First-principles data

With r2SCAN+U and HSE06, we obtain for BaVSi2O7 in Cmcm an electronic contribution to the dielectric constant of 2.97, an ε_ionic of 4.35, an index of refraction of 1.72, a linear birefringence of 0.015, a R (below E_g) of 0.071 and an electronic polarizability of 13.8 Å³ per formula unit. In the lab, BaVSi2O7 (suzukiite) shows a refractive index of 1.739 (at 589 nm, single value). With r2SCAN and HSE06, we obtain for La3MnFeS7 in P6_3 an electronic contribution to the dielectric constant of 6.72, an ε_ionic of 12.5, an index of refraction of 2.59, a linear birefringence of 0.013, a R (below E_g) of 0.197 and an electronic polarizability of 43.0 Å³ per formula unit. Calculations on Y3MgAlS7 in P63 with hybrid DFT (HSE06) yield an electronic contribution to the dielectric constant of 5.85, an index of refraction of 2.42, a linear birefringence of 0.000, a R (below E_g) of 0.172 and an electronic polarizability of 37.0 Å³ per formula unit. Calculations on MoO3 in P6_3/m with DFT (r2SCAN) yield an electronic contribution to the dielectric constant of 3.67, an ε_ionic of 6.47, an index of refraction of 1.92, a linear birefringence of 0.233, a R (below E_g) of 0.099 and an electronic polarizability of 6.92 Å³ per formula unit. Experimentally, MoO3 (Pnma) has an electronic permittivity of 5.31 and a refractive index of 2.3. With r2SCAN+U and HSE06, we obtain for MnIn2HfO6 in R3 an electronic contribution to the dielectric constant of 4.10, an ε_ionic of 10.4, an index of refraction of 2.02, a linear birefringence of 0.060, a R (below E_g) of 0.115 and an electronic polarizability of 15.2 Å³ per formula unit. Calculations on KSeCN in P2_1/c with hybrid DFT (HSE06) yield an electronic contribution to the dielectric constant of 2.77, an index of refraction of 1.66, a linear birefringence of 0.183, a R (below E_g) of 0.062 and an electronic polarizability of 8.24 Å³ per formula unit. Calculations on Ca2Zr7O16 in R-3 with DFT (r2SCAN) yield an electronic contribution to the dielectric constant of 4.48, an ε_ionic of 16.6, an index of refraction of 2.12, a linear birefringence of 0.029, a R (below E_g) of 0.128 and an electronic polarizability of 39.8 Å³ per formula unit. Calculations on Sr2HfSnO6 in P2_1/c with hybrid DFT (HSE06) yield an electronic contribution to the dielectric constant of 3.77, an index of refraction of 1.94, a linear birefringence of 0.008, a R (below E_g) of 0.103 and an electronic polarizability of 15.4 Å³ per formula unit. Calculations on La2Si2O7 in C2/m with DFT (r2SCAN) yield an electronic contribution to the dielectric constant of 3.17, an ε_ionic of 7.43, an index of refraction of 1.78, a linear birefringence of 0.082, a R (below E_g) of 0.079 and an electronic polarizability of 16.2 Å³ per formula unit. Experiment gives La2Si2O7 (phase not stated) a refractive index of 1.752 (at 589 nm, least principal value). Calculations on CaCoP2O7 in P-1 with hybrid DFT (HSE06) yield an electronic contribution to the dielectric constant of 2.85, an index of refraction of 1.69, a linear birefringence of 0.017, a R (below E_g) of 0.066 and an electronic polarizability of 11.5 Å³ per formula unit. Calculations on BaGe2P2 in P4_2mc with DFT (r2SCAN) yield an electronic contribution to the dielectric constant of 10.9, an ε_ionic of 7.55, an index of refraction of 3.29, a linear birefringence of 0.137, a R (below E_g) of 0.285 and an electronic polarizability of 22.9 Å³ per formula unit. Calculations on MnSc2Se2S2 in Cm with r2SCAN and PBEsol+U yield an electronic contribution to the dielectric constant of 9.09, an ε_ionic of 11.0, an index of refraction of 3.02, a linear birefringence of 0.254, a R (below E_g) of 0.252 and an electronic polarizability of 26.3 Å³ per formula unit. With hybrid DFT (HSE06), we obtain for Sr3ZrF10 in Cmcm an electronic contribution to the dielectric constant of 2.30, an index of refraction of 1.52, a linear birefringence of 0.026, a R (below E_g) of 0.042 and an electronic polarizability of 13.9 Å³ per formula unit. With hybrid DFT (HSE06), we obtain for C7H7MgNO6 in C2/c an electronic contribution to the dielectric constant of 2.65, an index of refraction of 1.63, a linear birefringence of 0.274, a R (below E_g) of 0.057 and an electronic polarizability of 17.0 Å³ per formula unit. With DFT (r2SCAN), we obtain for Ti2Pt2InSb in I-42d an electronic contribution to the dielectric constant of 19.2, an ε_ionic of 5.79, an index of refraction of 4.38, a linear birefringence of 0.001, a R (below E_g) of 0.394 and an electronic polarizability of 24.3 Å³ per formula unit. Calculations on SnHPO3 in Cc with r2SCAN and r2SCAN+rVV10 yield an electronic contribution to the dielectric constant of 3.49, an ε_ionic of 5.72, an index of refraction of 1.87, a linear birefringence of 0.061, a R (below E_g) of 0.092 and an electronic polarizability of 9.07 Å³ per formula unit. With hybrid DFT (HSE06), we obtain for Ba3SrO4 in Cmmm an electronic contribution to the dielectric constant of 3.61, an index of refraction of 1.90, a linear birefringence of 0.001, a R (below E_g) of 0.096 and an electronic polarizability of 18.0 Å³ per formula unit. Calculations on LaNiB3O7 in Cmme with r2SCAN+U and HSE06 yield an electronic contribution to the dielectric constant of 3.53, an ε_ionic of 8.27, an index of refraction of 1.88, a linear birefringence of 0.021, a R (below E_g) of 0.093 and an electronic polarizability of 12.0 Å³ per formula unit. Calculations on AgScHfS4 in Imma with hybrid DFT (HSE06) yield an electronic contribution to the dielectric constant of 6.76, an index of refraction of 2.60, a linear birefringence of 0.075, a R (below E_g) of 0.197 and an electronic polarizability of 24.0 Å³ per formula unit. Calculations on Ag2BiScS4 in P2/m with DFT (r2SCAN) yield an electronic contribution to the dielectric constant of 11.0, an ε_ionic of 47.9, an index of refraction of 3.32, a linear birefringence of 0.443, a R (below E_g) of 0.289 and an electronic polarizability of 30.8 Å³ per formula unit. Calculations on Sr2SiO4 in Fddd with DFT (r2SCAN) yield an electronic contribution to the dielectric constant of 2.91, an ε_ionic of 5.31, an index of refraction of 1.70, a linear birefringence of 0.005, a R (below E_g) of 0.068 and an electronic polarizability of 9.80 Å³ per formula unit. Measurements on Sr2SiO4 (P21/c) find a refractive index of 1.756 (at 589 nm, greatest principal value, immersion). Calculations on Ce2(CN2)NCl in Cmmm with hybrid DFT (HSE06) yield an electronic contribution to the dielectric constant of 6.17, an index of refraction of 2.48, a linear birefringence of 0.785, a R (below E_g) of 0.181 and an electronic polarizability of 18.5 Å³ per formula unit. With hybrid DFT (HSE06), we obtain for Sr2MgBiSb in Cmc2_1 an electronic contribution to the dielectric constant of 9.01, an index of refraction of 3.00, a linear birefringence of 0.054, a R (below E_g) of 0.250 and an electronic polarizability of 30.1 Å³ per formula unit. With hybrid DFT (HSE06), we obtain for CaScO(AsO4) in C2/c an electronic contribution to the dielectric constant of 3.24, an index of refraction of 1.80, a linear birefringence of 0.108, a R (below E_g) of 0.082 and an electronic polarizability of 10.6 Å³ per formula unit. Calculations on CsUO2(NO3)3 in R-3c with DFT (r2SCAN) yield an electronic contribution to the dielectric constant of 2.43, an ε_ionic of 1.93, an index of refraction of 1.56, a linear birefringence of 0.174, a R (below E_g) of 0.048 and an electronic polarizability of 20.4 Å³ per formula unit. With hybrid DFT (HSE06), we obtain for ZnBeS2 in Pmc2_1 an electronic contribution to the dielectric constant of 5.05, an index of refraction of 2.25, a linear birefringence of 0.035, a R (below E_g) of 0.147 and an electronic polarizability of 9.26 Å³ per formula unit. With hybrid DFT (HSE06), we obtain for CoGaF5 in C2/c an electronic contribution to the dielectric constant of 2.23, an index of refraction of 1.49, a linear birefringence of 0.017, a R (below E_g) of 0.039 and an electronic polarizability of 5.86 Å³ per formula unit. Calculations on Ca2ZrTiSi2O10 in P-1 with DFT (r2SCAN) yield an electronic contribution to the dielectric constant of 3.74, an ε_ionic of 15.4, an index of refraction of 1.93, a linear birefringence of 0.146, a R (below E_g) of 0.101 and an electronic polarizability of 22.1 Å³ per formula unit. Calculations on Na3BN2 in P2_1/c with hybrid DFT (HSE06) yield an electronic contribution to the dielectric constant of 2.99, an index of refraction of 1.73, a linear birefringence of 0.118, a R (below E_g) of 0.071 and an electronic polarizability of 7.77 Å³ per formula unit. With r2SCAN and r2SCAN+rVV10, we obtain for r-BN in R3m an electronic contribution to the dielectric constant of 3.89, an ε_ionic of 1.35, an index of refraction of 1.97, a linear birefringence of 0.485, a R (below E_g) of 0.107 and an electronic polarizability of 2.06 Å³ per formula unit. In experiments on BN (hexagonal layered (hBN), P63/mmc), the size of the birefringence is 0.9 (single crystal, at 250 nm, optically negative, imaging spectroscopic ellipsometry). In experiments on BN (phase not stated), the electronic permittivity is 4.5 and the refractive index is 2.117 (at 589 nm, 4-coordinate polymorph). Calculations on Tm2Mn2O7 in Fd-3m with r2SCAN+U and HSE06 yield an electronic contribution to the dielectric constant of 6.08, an ε_ionic of 13.2, an index of refraction of 2.47, a linear birefringence of 0.000, a R (below E_g) of 0.179 and an electronic polarizability of 17.7 Å³ per formula unit. With DFT (r2SCAN), we obtain for TaRhGe in F-43m an electronic contribution to the dielectric constant of 17.6, an ε_ionic of 7.43, an index of refraction of 4.19, a linear birefringence of 0.000, a R (below E_g) of 0.378 and an electronic polarizability of 10.6 Å³ per formula unit.